Within LAK, a sheet of GeBiSbS4 (+0.8% biaxial strain in its plane) is found to have a calculated band gap of 0.38 eV.

Co2ZnAs (space group Fm-3m) was studied in MACE-MPA-0 (machine-learned potential), where its longitudinal speed of sound in a polycrystal equals 4.924 km/s, its transverse speed of sound in a polycrystal equals 1.875 km/s and its elastic Debye temperature equals 275.4 K.

Within DFT (PBE), the magnesium cadmium zinc oxide MgCdZnO3 (space group P3m1, #156) (+1.5% uniaxial strain along [1-100], other dimensions held) is found to have a lowest optical phonon at the zone centre (negative if imaginary) of 90.00 cm⁻¹.

ZrSi2N4 (space group Pm) was studied in DFT (PBE), where its density equals 3.884 g/cm³, its mean distance to the nearest neighbour equals 1.801 Å, its lattice constant a equals 7.853 Å, its lattice constant b equals 3.086 Å, its lattice constant c equals 7.863 Å and its β of the conventional cell equals 114.1 °.

L12 MnZn3 was studied in DFT (PBE) (remark: not the ground state), where its lowest optical phonon at the zone centre (negative if imaginary) equals 139.5 cm⁻¹.

Within DFT-LDA, the hafnium zirconium titanium oxide Hf2ZrTiO8 (space group Pmm2, #25) is found to have a calculated smallest direct gap of 2.240 eV.

Within RPBE, a 2D slab of Sc2Sb4Te9 is found to have an electron affinity of 3.95 eV.

A 2D slab of SbInSe2Te was studied in DFT (PBE), where its mean distance to the nearest neighbour equals 2.835 Å, its height between the outermost atoms equals 7.048 Å, its lattice constant a equals 4.119 Å, its lattice constant b equals 7.128 Å and its mean distance from the In site to its 3 nearest neighbours equals 2.745 Å.

Within PBE+U, the strontium manganese oxide SrMn3O7 (space group Pmmn, #59) is found to have a largest spin moment on one atom of 3.020 μB.

Sr2NbTiO6 (space group P4/mmm) (-1.5% biaxial strain in the (001) plane, other dimensions held) was studied in AM05+U, where its density of states within about 0.2 eV of the Fermi level equals 0.183 states/eV per atom.

the silver copper antimonide AgCu2Sb (space group R-3m, #166) (at 4.5 GPa) was studied in DFT (PBEsol), where its density of states within about 0.2 eV of the Fermi level equals 0.324 states/eV per atom.

Within MACE-MPA-0 (machine-learned potential), the Pt-Pd compound PtPd2 (space group I4/mmm, #139) (remark: without LO-TO splitting) is found to have a top optical phonon of 189 cm-1.

Within rigid-ion Morse (force field), BaSrZrSnO6 (space group F-43m, #216) (+3% uniaxial strain along [001], other dimensions held) is found to have an energy relative to the unstrained cell of 11.20 meV/atom and a uniaxial stress, positive in tension of 7.961 GPa.

Mo4S6SeTe (space group P3m1, #156) was studied in GFN1-xTB (tight binding) (remark: doubtful: it relaxed to a cell whose proportions differ from the given one's by over 8%), where its lowest optical phonon at the zone centre (negative if imaginary) equals 13.60 cm⁻¹.

Within vdW-DF-cx, InB3N4 (space group P-43m, #215) is found to have a Poisson's ratio (Hill average) of 0.264, a Vickers hardness (empirical estimate) of 22.67 GPa, a longitudinal speed of sound in a polycrystal of 9.490 km/s, a transverse speed of sound in a polycrystal of 5.374 km/s and an elastic Debye temperature of 885.4 K.

Within DFT (PBEsol), Zn6SSe4Te (space group P3m1, #156) is found to have an energy of formation of -0.62 eV/atom.

Within DFT (PBE), the praseodymium manganese silicide Pr2Mn5Si4 (space group Fmmm, #69) is found to have a volume of 16.5 Å³/atom.

ScGaP2O8 (space group P-4, #81) (+1% biaxial strain in the (001) plane) was studied in DFT (r2SCAN) (remark: doubtful), where its hole mass (harmonic mean over directions) equals 5.629 m_e.

Heusler LuCu2In (space group Fm-3m) (+2.25% shear strain between [110] and [001]) was studied in DFT (PBEsol), where its calculated band gap equals 0.00 eV.

zinc-blende aluminum arsenide (space group F-43m, #216) was studied in DFT-LDA, where its calculated band gap equals 1.41 eV. Measurements on AlAs (F-43m) find a band gap of 2.17 eV (298 K).

Within DFT (r2SCAN), half-Heusler MnPdSb (space group F-43m) is found to have a net moment of 1.41 μB/atom. In the lab, MnPdSb (F-43m) shows a saturation moment per atom of 1.32 μB (C1b).

Within MACE-MPA-0 (machine-learned potential), the indium copper oxide InCu7O4 (space group C2/m, #12) (-1% biaxial strain in the (100) plane) is found to have an energy relative to the unstrained cell of 0.373 meV/atom and a mean in-plane stress, positive in tension of -0.377 GPa.

Within MACE-MPA-0 (machine-learned potential), the Zr-Ag-Cu compound Zr4AgCu (space group C2/m, #12) (+0.75% biaxial strain in the (010) plane) is found to have a volume of 20.7 Å³/atom.

InGa5P2As4 (space group Pm, #6) was studied in PET-OMAD-S (machine-learned potential), where its shear modulus (Hill average) equals 36.05 GPa, its Young's modulus (Hill average) equals 91.46 GPa, its Poisson's ratio (Hill average) equals 0.269, its Vickers hardness (empirical estimate) equals 5.443 GPa, its longitudinal speed of sound in a polycrystal equals 4.757 km/s and its transverse speed of sound in a polycrystal equals 2.676 km/s.

B2AlP2As (space group P3m1) (+2.4% uniaxial strain along [0001], other dimensions held) was studied in TPSS, where its calculated band gap equals 0.49 eV.

Within DFT-LDA, AlB5N6 (space group Cm, #8) (+2.4% biaxial strain in the (001) plane) is found to have a longest distance from B to its first shell of neighbours of 1.680 Å and a strain normal to the (001) plane of -0.744 %.

PbCd4S4Se (space group I-4m2) (+3% biaxial strain in the (100) plane, other dimensions held) was studied in DFT-LDA, where its mean in-plane stress, positive in tension equals 3.539 GPa.

Within LAK, the magnesium zinc sulfide Mg3ZnS4 (space group C2/m, #12) (-2.4% biaxial strain in the (010) plane) (remark: doubtful) is found to have a mean electron mass of 0.36 m_e.

Within DFT (PBEsol), TlTe (thallium monotelluride) (space group I4/mcm, #140) is found to have a calculated band gap of 0.00 eV.

the potassium copper antimonide K2CuSb (space group Cmcm, #63) (-1% biaxial strain in the (001) plane) was studied in PBE0, where its calculated smallest direct gap equals 2.627 eV.

Within DFT (r2SCAN), hcp lanthanum (+0.8% biaxial strain in the (0001) plane) is found to have a density of states within about 0.2 eV of the Fermi level of 1.902 states/eV per atom, a mean Fermi velocity of 3.547 10⁵ m/s, an energy relative to the unstrained cell of 0.917 meV/atom and a mean in-plane stress, positive in tension of 0.416 GPa.

Within AM05, cubic perovskite yttrium orthoaluminate is found to have a volume of 9.9 Å³/atom. Measurements on YAlO3 (P63/mmc) find a volume of 12.34 Å³/atom (diffraction).